Crystal, Space group, System, experiment, Method, Remark, Result
TaZr3C4, P-6m2, -, -, DFT-PBE, -, mass density 7.088 g/cm3; mean distance to the closest neighbouring atom 2.214 angstrom; unit-cell parameter a 3.835 angstrom; c-axis length 9.246 angstrom; average of the 5 shortest interatomic distances from the Zr site 2.263 angstrom
cubic nickel oxide, -, -1.2% isotropic strain within the (001) plane, "unstrained NiO (bunsenite, Fm-3m): density = 6.67 g/cm³", DFT-PBE, not the ground state, mass density 6.718 g/cm3; mean distance to the closest neighbouring atom 2.077 angstrom; d_min(Ni–first shell) 2.077 angstrom; maximum first-shell Ni–neighbour separation r_max 2.139 angstrom; out-of-plane strain normal to (001) 1.790 %
LiSr3TaO6, R-3c, -, -, DFT-PBE, -, mass density 5.711 g/cm3; mean distance to the closest neighbouring atom 2.167 angstrom; unit-cell parameter a 9.888 angstrom; c-axis length 11.27 angstrom; average of the 6 shortest interatomic distances from the Ta site 2.011 angstrom
BaTiO3, Amm2, -, "a = 3.99, b = 5.669, c = 5.682 Å (diffraction, on the paper's own axes); BaTiO3 (tetragonal, P4mm): density = 6.06 g/cm³ (single crystal, 299 K)", DFT-PBE, -, mass density 5.782 g/cm3; mean distance to the closest neighbouring atom 2.062 angstrom; unit-cell parameter a 3.971 angstrom; b-axis lattice constant 5.782 angstrom; c-axis length 5.833 angstrom; closest interatomic contact involving titanium 1.846 angstrom
ThCo2H2, P6/mmm, -, -, DFT-r2SCAN, -, mass density 10.55 g/cm3; mean distance to the closest neighbouring atom 1.949 angstrom; unit-cell parameter a 4.178 angstrom; c-axis length 3.665 angstrom; average of the 2 shortest interatomic distances from the Co site 1.833 angstrom
vacancy-ordered double perovskite cesium hexachlorotungstate(IV), #225, -, "a = 10.245 Å (293 K, diffraction)", DFT-PBE, -, mass density 3.725 g/cm3; mean distance to the closest neighbouring atom 2.692 angstrom; unit-cell parameter a 10.57 angstrom; average of the 6 shortest interatomic distances from the W site 2.390 angstrom
Nb3Ni3SnGeSi2, #6, -, -, DFT-r2SCAN, -, mass density 7.464 g/cm3; mean distance to the closest neighbouring atom 2.392 angstrom; unit-cell parameter a 6.227 angstrom; b-axis lattice constant 3.616 angstrom; c-axis length 6.940 angstrom; β (conventional cell) 90.84 °
Ge3C, #186, -, -, DFT (LDA), -, mass density 5.733 g/cm3; mean distance to the closest neighbouring atom 2.104 angstrom; unit-cell parameter a 3.563 angstrom; c-axis length 12.12 angstrom; average of the 4 shortest interatomic distances from the C site 2.096 angstrom
Sc5GaN6, #10, -, -, DFT-PBEsol, -, mass density 4.811 g/cm3; mean distance to the closest neighbouring atom 2.197 angstrom; unit-cell parameter a 5.444 angstrom; b-axis lattice constant 3.133 angstrom; c-axis length 7.660 angstrom; β (conventional cell) 90.76 °
Al4Sb3P, #38, "ordered, space group Ima2", -, DFT-PBEsol, -, mass density 3.891 g/cm3; mean distance to the closest neighbouring atom 2.528 angstrom; unit-cell parameter a 4.232 angstrom; b-axis lattice constant 8.481 angstrom; c-axis length 11.99 angstrom
Hf4C3N, #166, -, -, DFT-PBEsol, -, mass density 13.15 g/cm3; mean distance to the closest neighbouring atom 2.270 angstrom; unit-cell parameter a 3.246 angstrom; c-axis length 31.72 angstrom; average of the 6 shortest interatomic distances from the Hf site 2.294 angstrom
cadmium chromium sulfide thiospinel, -, -, "density = 4.23 g/cm³ (spinel, experimental density), a = 10.247 Å (cubic spinel, 300 K, X-ray diffraction)", DFT-PBE, -, mass density 4.188 g/cm3; mean distance to the closest neighbouring atom 2.436 angstrom; unit-cell parameter a 10.30 angstrom; average of the 4 shortest interatomic distances from the Cd site 2.514 angstrom